DFT results

Experimentally, PtTe2 (P-3m1) has a volume of 24.43 Å³/atom (diffraction).
Q: What does WC give for 1T-platinum ditelluride?
A: The average volume per atom is 24.4 Å3/atom.

Q: What does r2SCAN meta-GGA give for TaZrCSi (R3m) (on the lattice of TiTaCSi)?
A: The D(E) averaged from about 0.2 eV below to about 0.2 eV above E_F is 0.498 states/eV per atom and the average Fermi velocity is 5.257 10⁵ m/s.

Q: What does r2SCAN meta-GGA give for Zn₂RbBO₃F₂ (R32)?
A: The average electron effective mass is 0.53 m_e.

Q: What does MACE-MPA-0 (machine-learned potential) give for AuGaS2 (P3m1)?
A: The average volume per atom is 22.5 Å3/atom.

Task: estimate the PET-OMat-S+D3(BJ) (machine-learned potential) result for Si₃As₃N (P6₃/m).
Answer: average volume per atom 20.2 Å3/atom

Task: estimate the DFT (PBEsol) result for Hf₃GeO₈ (P-4m2) (remark: doubtful).
Answer: mean nearest-neighbour (NN) spacing 1.998 Å

Task: estimate the r2SCAN meta-GGA result for HfPtNi₂Si₄ (hafnium platinum nickel silicide) (Pm).
Answer: average volume per atom 14.4 Å3/atom

Task: estimate the DFT (PBEsol) result for KNaMg₂As₂ (potassium sodium magnesium arsenide) (P4mm) (-1.5% biaxial strain in the (100) plane).
Answer: ⟨σ_∥⟩ (tension positive) -1.193 GPa

Q: What does PET-OMAD-S (machine-learned potential) give for SrHfCu₈Ge₂ (strontium hafnium copper germanide) (Cmmm) (-1.6% biaxial strain in the (010) plane)?
A: The average volume per atom is 14.3 Å3/atom.

Q: What does PET-MAD-S 1.6 (machine-learned potential) give for alpha-titanium (remark: without LO-TO splitting)?
A: The top zone-centre optical mode is 191 cm^-1.

Q: What does PET-OMat-S (machine-learned potential) give for Ge₃Sn₃N₈ (R-3m)?
A: The ΔE_f is 0.16 eV/atom.

Task: estimate the DFT (PBEsol) result for intermetallic MnFePtNi₉ (Amm2).
Answer: average volume per atom 11.1 Å3/atom

Task: estimate the PET-MAD-S 1.6+D3(BJ) (machine-learned potential) result for AsTaF₈ (Cmmm).
Answer: shear modulus (VRH average) 13.69 GPa, Hill-averaged Young's modulus 33.32 GPa and Voigt-Reuss-Hill Poisson ratio ν_VRH 0.217

Task: estimate the r2SCAN meta-GGA result for Sr₂TiMoO₆ (strontium titanium molybdenum oxide) (I4/m).
Answer: magnetization M 0.19 Bohr magnetons per atom

Q: What does DFT (PBE) give for PdPtGeSi (P2₁)?
A: The ΔE_f is -0.40 eV/atom.

As measured, SnO2 (Pbcn) has a = 4.714, b = 5.727, c = 5.214 Å (powder, X-ray diffraction, on the paper's own axes). As measured, SnO2 (cassiterite, P42/mnm) has a density of 6.99 g/cm³ (gem-quality mineral).
Q: What does DFT (PBE) give for alpha-PbO2-type SnO2 (Pbcn)?
A: The lattice constant a is 4.794 Å, the b lattice parameter is 5.830 Å, the c-axis lattice parameter is 5.312 Å, the mass density is 6.742 g/cm³ and the mean nearest-neighbour (NN) spacing is 2.066 Å.